First-principles data

compound  symmetry  system  method  remark  result  experimental value
LiI  Fm-3m  on the r2SCAN+rVV10 structure  r2SCAN  -  high-frequency dielectric constant 3.87  electronic permittivity = 3.8 (tabulated)
defect chalcopyrite HgIn2Te4  I-4  -  r²SCANh  -  volume per atom 36.0 Å3/atom  volume = 33.81 Å³/atom (diffraction)
InSmBa2Te5  Cmc2_1, No. 36  -  HSEsol  -  volume per atom 35.7 Å3/atom  volume = 35.76 Å³/atom (153 K, diffraction)
AgZr2  I4/mmm, No. 139  -  r2SCAN  -  volume per atom 21.3 Å3/atom  volume = 21.08 Å³/atom (diffraction)
NaAsS2  P2_1/c, No. 14  at the r2SCAN geometry  DD-r²SCANH with spin-orbit coupling  -  computed electronic band gap 2.49 eV  band gap = 2.23 eV
iridium diselenide  Pnma, No. 62  -  PBE  -  volume per atom 20.2 Å3/atom  volume = 19.35 Å³/atom (diffraction)
dicopper tin trisulfide  Cc, No. 9  -  r²SCAN+D4  without LO-TO splitting  highest optical phonon frequency at Γ 360 cm^-1  -
Ru4LaP12  Im-3, No. 204  -  MS2  -  rigidity modulus μ of the isotropic aggregate 107 GPa; Young's modulus (isotropic average) 268 GPa; isotropic Poisson's ratio 0.247; c11 312 GPa; c12 108 GPa; c13 108 GPa  -
crednerite MnCuO2  -  -  PBE0, Reuss's bound, as under hydrostatic pressure  -  bulk modulus B 103 GPa  bulk modulus = 116 GPa (monoclinic distorted delafossite, powder, synchrotron XRD in diamond anvil cell)
marcasite-type iron diselenide  Pnnm, No. 58  -  revPBE+D3  -  longitudinal sound speed 6.06 km s⁻¹; transverse sound velocity 3.73 km s⁻¹; ΘD 485 K  Debye temperature = 366 K (calorimetric, near 0 K, from T^3 law)
C14 Os2Sc  -  -  r²SCAN+D4  -  magnetization M 0.00 μB/atom  -
foordite tin niobate  -  -  rev-vdW-DF2  -  length of lattice vector a 17.196 Å; cell parameter along the b axis 4.902 Å; lattice constant c 5.595 Å; lattice angle β 91.23 °  SnNb2O6 (C2/c): a = 17.12 Å (film, 20 nm, X-ray diffraction, on the paper's own axes)
PtAs2  Pa-3  -  r²SCAN-L  -  length of lattice vector a 6.059 Å  a = 5.94 Å (sperrylite, pyrite type, X-ray diffraction)
alpha-ThSi2-type lanthanum disilicide  -  at the r2SCAN geometry  HSE06  -  computed electronic band gap 0.00 eV  band gap = 0 eV (a metal, no gap)
A15 V3Si  Pm-3n  -  BEEF-vdW  -  ΔEf -0.46 eV per atom  formation enthalpy = -36 kcal/mol (298 K)
titanium oxybromide  Pmmn, No. 59  -  B3LYP  it relaxed far from the starting structure  computed smallest direct band-gap energy Eg,dir 2.57 eV  band gap = 2.0 eV (single crystal, transmittance edge)